When BPSi$_{2}$ in I-42d, no. 122 is calculated with HSE06, the calculated band gap is 0.95 eV.

We ran r2SCAN+rVV10 on the (112) facet of AsCu$_{3}$Te$_{4}$ in I-42m, no. 121 and found that its surface energy is 0.45 J/m².

We ran r²SCAN on Sc3RhC4 in C2/m and found that its volume is 11.6 Å³ per atom. Measurements on it find a volume of 11.55 Å³/atom (diffraction).

We ran r²SCAN on Al$_{3}$InSb$_{4}$ in P-43m, no. 215 and found that its energy of formation is -0.25 eV per atom.